First-principles data

Compound	Space group	Case	Method	Remark	Result	observed
TaNbW6S12Se4	Imm2	-	r2SCAN+D3(BJ)	-	D(E) averaged from about 0.4 eV below to about 0.4 eV above EF 0.200 states/eV per atom	-
MoW3Rh8	P-1	-	MACE-MPA-0 (machine-learned potential)	-	E_f -0.2 eV/atom	-
Sr3HfSnO7	I4mm	-	MACE-MPA-0+D3(BJ) (machine-learned potential)	-	GH 77.99 GPa; E_VRH 196.8 GPa; second-order elastic constant C11 272.7 GPa; second-order elastic constant C12 56.17 GPa; second-order elastic constant C13 79.18 GPa; second-order elastic constant C33 263.7 GPa	-
VO2	Fmm2	-	rVV10	-	D(E) averaged from about 0.2 eV below to about 0.2 eV above EF 0.547 states/eV per atom; Fermi-surface average of vF 1.628 10⁵ m/s; spin polarization near the Fermi level -69.87 %; maximum local spin moment 0.583 Bohr magnetons	-
Mn3Pd7	C2/m	spins ferromagnetic	DFT-LDA	doubtful: it includes the strain energy of another functional's geometry	E_f -0.1 eV/atom	-
In2GaAlP4	R3m	+1.6% biaxial strain in the (0001) plane	r2SCAN meta-GGA	-	ε⊥ (normal to the (0001) plane) -0.789 %	-
B-type Sc2O3	C2/m	-	rigid-ion Morse (force field)	-	cell volume per atom 12 Å³/atom	Sc2O3 (Ia-3): volume 11.89 Å³/atom (296 K, diffraction)
Al3N2As	I-4m2	+0.75% biaxial strain in the (001) plane	r2SCAN meta-GGA	without LO-TO splitting	highest optical phonon frequency at Γ 637 1/cm	-
N3Cl	Cmc21	-	TASK	doubtful	hole eff. mass (directional harmonic avg.) 7.154 m_e	-
Na6O2ClBr	Cmmm	-	DD-PBE0	-	calculated band-gap energy 4.8 eV	-
Au3Al	Immm	-	DFT (PBEsol)	-	D(E) averaged from about 0.2 eV below to about 0.2 eV above EF 0.232 states/eV per atom; Fermi-surface average of vF 9.504 10⁵ m/s	-
Li3MoO3H3	R3	-	vdW-DF	-	bulk modulus 43 GPa	-
KNaPH	P3m1	-1.5% uniaxial strain along [11-20]	BEEF-vdW	-	electron effective mass 0.27 m_e	-
EuPd3B	Pm-3m	-	PBEsol+SOC	-	calculated band-gap energy 0.0 eV	-
ScCr2Ge2	I4/mmm	-1.5% biaxial strain in the (001) plane, other dimensions held	r2SCAN meta-GGA	-	D(E) averaged from about 0.2 eV below to about 0.2 eV above EF 0.395 states/eV per atom; maximum local spin moment 3.013 Bohr magnetons; ΔE vs. the undeformed cell 5.141 meV per atom; half-trace of the in-plane stress tensor (compression negative) -3.357 GPa	-
Sc4PtAg2Ga	R-3m	-	HSE06 hybrid DFT	-	D(E) averaged from about 0.2 eV below to about 0.2 eV above EF 0.522 states/eV per atom	-
Ru5Pt2Si2Ge2	P3m1	-	r2SCAN meta-GGA	-	lattice constant a 4.071 Å; unit-cell edge length c 11.38 Å; mass density 11.15 g cm⁻³; mean NN distance 2.481 Å; shortest Pt–neighbor distance in the first coordination shell 2.530 Å; largest Pt–ligand distance in the first coordination shell 3.245 Å	-
NbMo2S3Se3	P3m1	-0.5% uniaxial strain along [1-100]	GFN1-xTB (tight binding)	doubtful: it relaxed to a cell whose proportions differ from the given one's by over 8%	cell volume per atom 18 Å³/atom	-
Sc6MgZnO2	Fm-3m	+0.8% biaxial strain in the (110) plane	HSEsol	-	D(E) averaged from about 0.2 eV below to about 0.2 eV above EF 0.400 states/eV per atom; ΔE vs. the undeformed cell 1.627 meV per atom; half-trace of the in-plane stress tensor (compression negative) 1.896 GPa	-
O1-NiO2	P-3m1	+1.6% uniaxial strain along [1-100]	PBEsol0	-	calculated band-gap energy 3.3 eV	-
Fe8Si	I4/mmm	spins ferromagnetic	DFT (PBEsol)	-	magnetization M 0.2 μ_B/atom	-
NbV2Ge6	C222	-2.25% biaxial strain in the (010) plane, other dimensions held	r2SCAN meta-GGA	-	D(E) averaged from about 0.2 eV below to about 0.2 eV above EF 0.489 states/eV per atom; ΔE vs. the undeformed cell 21.12 meV per atom; half-trace of the in-plane stress tensor (compression negative) -10.23 GPa	-
ZrTi2W	P4/mmm	-	DFT (PBEsol)	-	E_f 0.0 eV/atom	-
BaSrHf2O6	P4/mmm	-	r2SCAN meta-GGA	-	cell volume per atom 14 Å³/atom	-